Simulation summary

According to HSE, Mg₃BeS₂Se₂ (R3m) has a calculated band gap of 3.8 eV.

At the PET-OMat-S (machine-learned potential) level, AlMoTiC (P-3m1) shows a volume of 14 Å³ per atom.

According to PBEsol+U+SOC, ULi₆O₆ (R-3m) (+3% isotropic strain within the (0001) plane) has a hole mass (harmonic mean over directions) of 2.333 m_e, an energy relative to the unstrained cell of 11.29 meV/atom and a mean in-plane stress, positive in tension of 5.083 GPa.

According to r²SCAN, GaNiHf (P-62m) (+3% biaxial strain in (0001), no Poisson relaxation) has a density of states within about 0.2 eV of the Fermi level of 0.300 states/eV per atom, an energy relative to the unstrained cell of 28.40 meV/atom and a mean in-plane stress, positive in tension of 9.737 GPa.

According to GGA-PBEsol, NiPt₉Ta₂ (P4/mmm) has a bulk modulus of 275 GPa.

According to revTPSS, Cr₅Mn (Cmmm) (same cell size and shape as MoCr₅) has a density of states within about 0.2 eV of the Fermi level of 1.094 states/eV per atom.

According to r²SCAN+D3(BJ), In3B3N4As2 (Amm2) (on the lattice of Ga3B3N4As2) has a refractive index at 193 nm of 2.236 and an extinction coefficient at 193 nm of 1.889.

Experiment gives GaMgLa (P-62m) a volume of 25.56 Å³/atom (diffraction). According to r²SCAN, GaMgLa (P6₃/mmc) has a volume of 26 Å³ per atom.